Computed values

formula	symmetry	system	method	remark	result	experimental value
VSnS4	P2/m	-	DFT-LDA	not the ground state	D(E) averaged from about 0.4 eV below to about 0.4 eV above EF 0.540 states/eV per atom; maximum atom-resolved spin moment 0.653 Bohr magnetons	-
SrBr2 (100)	Pnma	t_film = 17.3 Å	DFT (PBEsol)	-	E_vac − E_CBM 2.9 eV	-
TaWS2Se2	P3m1	neutral sulfur vacancy defect (VS) (next to 3 W), 24 atoms/cell	PBE+D3(BJ)	-	D(E) averaged from about 0.4 eV below to about 0.4 eV above EF 0.405 states/eV per atom	-
W2GeSi3	Fdd2	gallium replacing silicon (GaSi) (next to 3 Ge, 2 Si and 5 W), 1 of 12 replaced	DFT-LDA	-	substitutional energy 0.5 eV	-
Nb6InSn	Pm-3	-	DFT (PBE)	doubtful: the average over energy may be far from the value at the Fermi level itself, and can even change the other way	D(E) averaged from about 0.4 eV below to about 0.4 eV above EF 1.224 states/eV per atom	-
HfTi3O8	C2/m	-	DFT (PBEsol)	-	cell volume per atom 11 Å3/atom	-
C14 ZrAl2	P63/mmc	neutral Al-on-Zr antisite, 36-atom cell	SCAN	-	D(E) averaged from about 0.4 eV below to about 0.4 eV above EF 0.364 states/eV per atom	-
CdAs2O6 (11-20)	P-31m	t_film = 4.9 Å	DFT (PBE)	-	E_vac − E_CBM 5.1 eV	-
Ga2AlN3	P6_3mc	silicon replacing gallium (SiGa) (site 1 of 2), 1 of 12 replaced	PBE+D3(BJ)	-	calculated largest spacing between adjacent energy levels near the Fermi level 1.968 eV; calculated E_LUMO − E_HOMO 0.000 eV	Ga2AlN3 (alloy, P63mc): band gap = 4.09 eV (film, photoluminescence peak)
RuNiSi4	C2/m	-	PET-OMat-S (machine-learned potential)	-	bulk modulus B0 158 GPa	-
Mg3SiGe2N6	P31m	-	DFT (PBEsol)	-	average electron effective mass 0.18 mₑ	-
KCu4S3	P4/mmm	neutral hydrogen interstitial (H_i), 32-atom simulation cell, with respect to the elemental phases	PET-MAD-S 1.6 (machine-learned potential)	-	E_form 0.5 eV	-
Ba2ZrTiO6	Fm-3m	neutral Zr vacancy, 40-atom cell, from the pure elements	MACE-MPA-0 (machine-learned potential)	-	E_form 14.4 eV	-
fcc Au	-	-	PW91+SOC	-	D(E) averaged from about 0.4 eV below to about 0.4 eV above EF 0.330 states/eV per atom	-
TiHf2NbC4	C2/m	(010) surface, 4.8 Å film	DFT (PBEsol)	-	⟨dNN⟩ 2.167 angstrom; distance between the top and bottom atomic planes of the slab 3.167 angstrom; min. internuclear distance 2.127 angstrom	-
Ga3AlP3As	R3m	-	DFT (PBEsol)	-	cell length a 3.888 angstrom; cell length c 38.11 angstrom; ρ 4.035 g/cm3; ⟨dNN⟩ 2.367 angstrom; min. internuclear distance 2.355 angstrom	-
BaFe2S3 (110)	Cmcm	t_film = 13.5 Å	DFT (PBE)	doubtful	vacuum work function 3.4 eV	-
Bi2Sb2S3Te3	-	atomically thin sheet	revTPSS	doubtful	E_vac − E_CBM 5.1 eV	-
Ga3Al5Sb3As5	Cm	-	DFT (PBEsol)	doubtful: it includes the strain energy of another functional's geometry	ΔEf -0.3 eV atom⁻¹	-
M'-type YTaO4 (010)	-	t_film = 16.6 Å	DFT (PBEsol)	-	E_vac − E_CBM 3.5 eV	-
GeSi3	C2/m	(001) surface, 13.4 Å film, hydrogen-capped	vdW-DF-cx	-	ionization potential (IP) 4.8 eV	-
TiWC	P3m1	-	DFT (PBEsol)	doubtful: it includes the strain energy of another functional's geometry	ΔEf -0.5 eV atom⁻¹	-
PtTe	-	(10-10)-oriented slab, about 7 Å thick, with selenium in place of the outermost tellurium	DFT-LDA	-	D(E) averaged from about 0.2 eV below to about 0.2 eV above EF 0.642 states/eV per atom	-
CuO (101)	P4_2/mmc	t_film = 12.6 Å	DFT (PBEsol)	-	γ_surf 0.7 J/m^2	-